Computed values

hybrid DFT (HSE06) run on Hf3Si2, (101) surface slab, about 8 Å thick, with Zr for the outermost Hf finished: calculated band gap = 0.00 eV
DFT (r2SCAN) run on Ti4GaSn (P-6m2) finished: calculated band gap = 0.00 eV
DFT (PBEsol) run on BaAgSb, (100) film, about 7 Å thick (on the ordered crystal's own axes) finished: calculated band gap = 0.00 eV
hybrid DFT (HSE06) run on Ti3Ga2N (P4_132, No. 213) finished: calculated band gap = 0.00 eV
mBEEF run on LiAgCdGeSe3Te (P1, No. 1) finished: calculated band gap = 1.00 eV
optB88-vdW run on SrScCuTe3 (P2_1/m, No. 11) finished: calculated band gap = 0.31 eV
BLYP run on SrCuAs, (11-20) surface slab, about 8 Å thick (on the ordered crystal's own axes), with P for the outermost As finished: calculated band gap = 0.35 eV
hybrid DFT (HSE06) run on CaMgSi (P4/nmm, No. 129) finished: calculated band gap = 0.48 eV [measured: CaMgSi (Pnma): band gap 0.26 eV (photoemission)]
HSE03+SOC run on RbSr2TaO5 (Immm, No. 71), (010)-oriented surface, 9.4 Å film finished: calculated band gap = 2.34 eV
HISS run on CdHg2Se2Te (Cmc21), (100) surface, 13.2 Å film finished: calculated band gap = 1.68 eV
hybrid DFT (HSE06) run on BaIrNiCu (R3m, No. 160), (11-20)-oriented surface, 6.3 Å film finished: calculated band gap = 0.00 eV
HSE06+D3 run on Y2CBr2 (C2/m) finished: calculated band gap = 1.61 eV
TM run on KTaO3 (R-3), (11-20) surface, 10.9 Å film finished: calculated band gap = 4.35 eV [measured: bulk KTaO3 (perovskite, Pm-3m): band gap 3.5 eV (approximate)]
hybrid DFT (HSE06) run on Sc4PdNi2Zn (R-3m, No. 166), (10-10)-oriented surface, 6.5 Å film finished: calculated band gap = 0.00 eV
HSE12+SOC run on WMoSSe3 (Pmc2_1, No. 26) finished: calculated band gap = 1.63 eV
hybrid DFT (HSE06) run on InAl2Ga2Sb5 (Imm2, No. 44) finished: calculated band gap = 1.03 eV
DFT (r2SCAN) run on Nb3W4Mo4, (100) surface slab, about 14 Å thick (on the ordered crystal's own axes) finished: calculated band gap = 0.00 eV
hybrid DFT (HSE06) run on CuGaOS (P21/c) finished: calculated band gap = 1.16 eV
hybrid DFT (HSE06) run on ordered PbS0.6Se0.4 (C2/m, No. 12), (110)-oriented surface, 8.0 Å film finished: calculated band gap = 1.56 eV
HSE12 run on Cu2Al2Se2TeS (P1, No. 1) finished: calculated band gap = 2.52 eV
PBEsol+SOC run on NdIrP (I4_1md, No. 109) finished: calculated band gap = 0.00 eV
DFT (r2SCAN) run on AgZnTe2, (110) surface slab, about 9 Å thick, with Se for the outermost Te finished: calculated band gap = 0.00 eV
HSE12 run on Mn2CuAs2O8 (P-1, No. 2), (001)-oriented surface, 18.5 Å film finished: calculated band gap = 3.44 eV
PBEsol+DMFT run on Fe3Co3NiPt (C2/m) finished: calculated band gap = 0.00 eV